Simulation summary

r2SCAN gives NaGaCl3Br (P1, No. 1) a calculated minimum vertical band gap of 4.842 eV.

r2SCAN+rVV10+SOC predicts that Cs3NbSe2Te2 (Fmm2) has a calculated minimum vertical band gap of 1.780 eV.

HSE06+D3 gives lutetium iodide (P6_3/m, No. 176) (strained +5.4% in shear between [0001] and [11-20]) a calculated minimum vertical band gap of 3.368 eV, a m_h* (harmonic average over directions) of 0.473 mₑ, an elastic strain energy of 1.621 meV/atom and a shear stress τ of 0.202 GPa. Measurements on unstrained LuI3 (R-3) find a band gap of 4.2 eV.

HSE06 predicts that RbBaRhF6 (F-43m, No. 216) has a calculated minimum vertical band gap of 4.708 eV.

LDA gives C24H16F4I2N2 (P-1) (-1.2% uniaxial strain along [010]) (remark: doubtful: the cells may differ in a second way, such as a distortion that only some of them made, so their differences needn't come from the stated change) a calculated minimum vertical band gap of 3.198 eV.

r2SCAN gives Cd5ZnS4TeSe (Pm, No. 6) a calculated minimum vertical band gap of 0.802 eV.

HSE06 gives Ge2ZnS2Te (P-3m1) (on the lattice of Ge2SnS2Te) a calculated minimum vertical band gap of 1.410 eV.

HSE06 predicts that zinc molybdate (Cmcm, No. 63) has a calculated minimum vertical band gap of 5.186 eV. Measurements on ZnMoO4 (P2/c) find a band gap of 3.17 eV (powder, diffuse reflectance).

N12-SX gives Rb2Al2BiAsH2 (Pm, No. 6) a calculated minimum vertical band gap of 1.968 eV.

TASK predicts that LiH3N3C3Se3Cl (R3m, No. 160) (pressurized to 8 GPa) has a calculated minimum vertical band gap of 1.653 eV.

PBEsol predicts that Zn2SiO4 (I-42d) (at 5 GPa) has a calculated minimum vertical band gap of 2.926 eV. As measured, Zn2SiO4 (willemite, R-3) at ambient pressure has a band gap of 5.4 eV.

rMGGAC predicts that fcc Ar (Fm-3m) (at 8 GPa) has a calculated minimum vertical band gap of 11.37 eV. Measurements on Ar (Fm-3m) at ambient pressure find a band gap of 14.16 eV (limit of the j=3/2 exciton series).

HSE06 gives PbGe7SeTe7 (Cm, No. 8) (uniaxially strained by -4.5% along [100]) a calculated minimum vertical band gap of 1.085 eV.

HSE06 gives Ga2Se2Te (I4_1md, No. 109) a calculated minimum vertical band gap of 2.687 eV and a m_h* (harmonic average over directions) of 0.491 mₑ.

DSH predicts that ZnH12TeO9 (R3, No. 146) (pressurized to 3 GPa) has a calculated minimum vertical band gap of 7.785 eV.

HSEsol gives Sr3TiSnO7 (I4mm, No. 107) a calculated minimum vertical band gap of 3.855 eV and a m_h* (harmonic average over directions) of 1.373 mₑ.

HSE06+D3(BJ) predicts that COTe (R3m, No. 160) has a calculated minimum vertical band gap of 3.906 eV, a modulus of rigidity (Hill average) of 4.67 GPa, an aggregate Young's modulus Y (VRH) of 11.52 GPa, an elastic stiffness coefficient c11 of 11.29 GPa, an elastic stiffness coefficient c12 of 3.72 GPa and an elastic stiffness coefficient c13 of 1.62 GPa.

HSE06 predicts that Ca2Ga2O5 (Ima2) (+2% biaxial strain in the (001) plane) has a calculated minimum vertical band gap of 3.569 eV.

r2SCAN predicts that Ga4AlBN6 (P3m1, No. 156) has a calculated minimum vertical band gap of 2.693 eV.

LDA predicts that ramsdellite-type titanium dioxide (-1% biaxial strain parallel to (100)) has a calculated minimum vertical band gap of 2.589 eV. In the lab, unstrained TiO2 (anatase, I41/amd) shows a smallest direct gap of 3.5 eV.

r2SCAN+D4 predicts that C4H7BrINTe2 (Cc, No. 9) (pressurized to 6 GPa) has a calculated minimum vertical band gap of 1.636 eV.

HSE06 predicts that TiSn4S10 (P-3m1, No. 164) has a calculated minimum vertical band gap of 1.516 eV.

r2SCAN+rVV10 gives C6H10S2 (P2_1/c, No. 14) a calculated minimum vertical band gap of 3.628 eV.

PBEsol predicts that Rb2LaYTe4 (P2/m) has a calculated minimum vertical band gap of 1.335 eV.

r2SCAN gives cesium hexafluoroplatinate(IV) (P-3m1, No. 164) a calculated minimum vertical band gap of 3.148 eV.

evGW@r2SCAN predicts that cotunnite (PbCl2) (Pnma) has a calculated minimum vertical band gap of 5.924 eV. In experiments on PbCl2 (Pnma), the band gap is 4.86 eV (orthorhombic, 5 K, from n=1 and n=2 excitons, assumed hydrogenic, exciton series).

r2SCANh gives xenon difluoride (I4/mmm, No. 139) a calculated minimum vertical band gap of 4.504 eV.

evGW@r2SCAN gives Al5InP2As4 (P3m1) (+2% uniaxial strain along [1-100]) a calculated minimum vertical band gap of 2.042 eV.

HSE06 gives Ag2CdSiS2Se2 (C2, No. 5) (uniaxially strained by +0.8% along [010]) a calculated minimum vertical band gap of 1.869 eV, a m_h* (harmonic average over directions) of 1.013 mₑ, an elastic strain energy of 0.132 meV/atom and a uniaxial stress (+ tensile, − compressive) of 0.266 GPa.

r2SCAN predicts that Ba4SnF10 (I4/m) has a calculated minimum vertical band gap of 5.243 eV.

HSE06 gives InAlB2P4 (P3m1) a calculated minimum vertical band gap of 0.607 eV.

GW (G0W0@HSE06) predicts that ordered GeSe0.25Te0.75 (Pm, No. 6) (uniaxially strained by -1.6% along [100]) has a calculated minimum vertical band gap of 0.493 eV.